{"formula": "K4Ta3NbO12", "sg": "Im-3m", "xc": "SevenNet-0 (machine-learned potential)", "average volume per atom [Å3/atom]": 13}
{"formula": "LaPt4Zn2", "sg": "I4/mmm, No. 139", "xc": "PBEsol", "heat of formation [eV atom⁻¹]": -0.6}
{"formula": "AlHfZn4", "sg": "P6/mmm, No. 191", "xc": "PET-OMAD-S (machine-learned potential)", "stiffness matrix element C44 [GPa]": 5.65, "isotropic Poisson ratio (VRH)": 0.392}
{"formula": "ScInAl2N4", "sg": "P-4m2", "xc": "rSCAN", "calculated bandgap [eV]": 2.4}
{"formula": "omega-phase titanium", "case": "-0.75% uniaxial strain along [0001]", "xc": "SCAN", "near-Fermi-level density of states (DOS, window half-width ≈ 0.2 eV) [states/eV per atom]": 0.851, "average electron speed at the Fermi level [10⁵ m/s]": 2.239, "E_strained − E_unstrained [meV atom⁻¹]": 1.039, "uniaxial stress σ (positive in tension) [GPa]": -1.898}
{"formula": "La2Y4SnSiC2", "sg": "I4/mmm, No. 139", "xc": "WC", "near-Fermi-level density of states (DOS, window half-width ≈ 0.4 eV) [states/eV per atom]": 0.488}
{"formula": "TiZn3", "sg": "P63/mmc", "expt.": "TiZn3 (Pm-3m): volume 15.20 Å³/atom (diffraction)", "xc": "PBEsol", "average volume per atom [Å3/atom]": 14}
{"formula": "scrutinyite (lead dioxide)", "case": "+2.4% shear strain between [001] and [100]", "expt.": "unstrained PbO2 (P42/mnm): highest zone-centre phonon 653 cm⁻¹ (Raman)", "xc": "PBEsol", "remark": "without LO-TO splitting", "highest-frequency Γ mode without LO–TO splitting [1/cm]": 598}
{"formula": "InSiP", "sg": "R3m, No. 160", "xc": "MACE-MPA-0 (machine-learned potential)", "lowest zone-center optical phonon frequency (negative if imaginary) [1/cm]": 49.12}
{"formula": "Sc2InAlN4", "sg": "P3m1", "xc": "SevenNet-l3i5 (machine-learned potential)", "Voigt–Reuss–Hill shear modulus [GPa]": 48.79, "aggregate Young's modulus Y (VRH) [GPa]": 131.1, "stiffness matrix element C11 [GPa]": 225.9, "stiffness matrix element C12 [GPa]": 116.6, "stiffness matrix element C13 [GPa]": 108.6, "stiffness matrix element C33 [GPa]": 160.2}
{"formula": "LuBi2O4Cl", "sg": "P4/mmm", "case": "on the lattice of SmBi2O4Cl", "xc": "HSEsol", "calculated bandgap [eV]": 2.2}
{"formula": "Ba2Al7Sn", "sg": "P-4m2, No. 115", "xc": "AM05", "near-Fermi-level density of states (DOS, window half-width ≈ 0.2 eV) [states/eV per atom]": 0.264}
{"formula": "Mg6SeSTe4", "sg": "C2/m, No. 12", "xc": "PET-OMAD-S (machine-learned potential)", "remark": "without LO-TO splitting", "highest-frequency Γ mode without LO–TO splitting [1/cm]": 287}
{"formula": "MgCd2SSe2", "sg": "Cmc21", "xc": "SOGGA11", "directional harmonic mean hole mass ⟨1/m_h*⟩⁻¹ [m₀]": 0.603}
{"formula": "AlBPSb", "sg": "P3m1", "case": "+1% biaxial strain in the (0001) plane", "xc": "SCAN0", "calculated bandgap [eV]": 2.1}
{"formula": "CdMgSSe", "sg": "Cm", "xc": "HSE06", "remark": "without LO-TO splitting", "highest-frequency Γ mode without LO–TO splitting [1/cm]": 320}
{"formula": "BeZnPb2N4", "sg": "I-4, No. 82", "xc": "HSE06", "calculated E_g (direct) [eV]": 0.411}
{"formula": "ordered Mg0.75Zn0.25Se", "sg": "R-3m, No. 166", "xc": "r2SCAN", "unit-cell edge length a [angstrom]": 3.844, "length of lattice vector c [angstrom]": 37.64, "ρ_calc [g/cc]": 4.698, "mean NN distance [angstrom]": 2.708}
{"formula": "In2SnS", "sg": "R-3m, No. 166", "xc": "r²SCAN+SOC", "near-Fermi-level density of states (DOS, window half-width ≈ 0.2 eV) [states/eV per atom]": 0.416, "average electron speed at the Fermi level [10⁵ m/s]": 8.966}
{"formula": "zinc silicon nitride (ZnSiN2)", "sg": "I-42d, No. 122", "xc": "PBEsol", "directional harmonic mean hole mass ⟨1/m_h*⟩⁻¹ [m₀]": 1.180, "Voigt–Reuss–Hill shear modulus [GPa]": 120.2, "aggregate Young's modulus Y (VRH) [GPa]": 303.3, "stiffness matrix element C11 [GPa]": 315.5, "stiffness matrix element C12 [GPa]": 150.4}
{"formula": "CsK2LaI6", "sg": "R3", "xc": "SevenNet-0 (machine-learned potential)", "stiffness matrix element C44 [GPa]": 2.34, "highest zone-center phonon frequency of the computed cell [1/cm]": 114.0, "isotropic Poisson ratio (VRH)": 0.402, "longitudinal acoustic velocity (polycrystalline average) [km s⁻¹]": 1.648, "shear sound speed (polycrystalline) [km s⁻¹]": 0.667, "Debye temperature from elastic constants [K]": 58.78}
{"formula": "NbCu3", "sg": "Pm-3m, No. 221", "xc": "HSE12", "remark": "without LO-TO splitting", "highest-frequency Γ mode without LO–TO splitting [1/cm]": 164}
{"formula": "WV2B6", "sg": "P6/mmm, No. 191", "xc": "r2SCAN", "heat of formation [eV atom⁻¹]": -0.5}
{"formula": "NaHfZrN3", "sg": "C2/m", "xc": "PBEsol", "ε_∞ (isotropic average)": 7.941, "zero-frequency electronic refractive index (directional average)": 2.818}